Within DFT (r2SCAN), the terbium iron gallium carbide Tb₂Fe₁₄Ga₃C₂ in C2/m is found to have a mean atomic volume of 13.2 A^3/atom.

Within r2SCAN+rVV10, the magnesium platinum germanide MgPt₂Ge in Cmcm is found to have a mean atomic volume of 15.9 A^3/atom.

Within r2SCAN+rVV10, anorthite (CaAl₂Si₂O₈) in P1̄ is found to have a mean atomic volume of 12.7 A^3/atom. Measurements on CaAl2Si2O8 (P-1) find a volume of 12.85 Å³/atom (diffraction).

ferberite (FeWO₄) in P2/c was studied in r2SCAN+U, where its mean atomic volume equals 11.3 A^3/atom. In experiments on FeWO4 (P2/c), the volume is 11.26 Å³/atom (diffraction).

Mo2O5 in I-4 was studied in hybrid DFT (HSE06), where its mean atomic volume equals 13.0 A^3/atom.

Within r2SCAN+rVV10, ordered CdSnAs₀.₅P₁.₅ in C2 is found to have a mean atomic volume of 25.9 A^3/atom.

AuZnGa intermetallic in F4̄3m was studied in DFT (r2SCAN), where its mean atomic volume equals 18.4 A^3/atom.

Within r2SCAN+U, Li3V(PO4)2 in C2/m is found to have a mean atomic volume of 9.6 A^3/atom.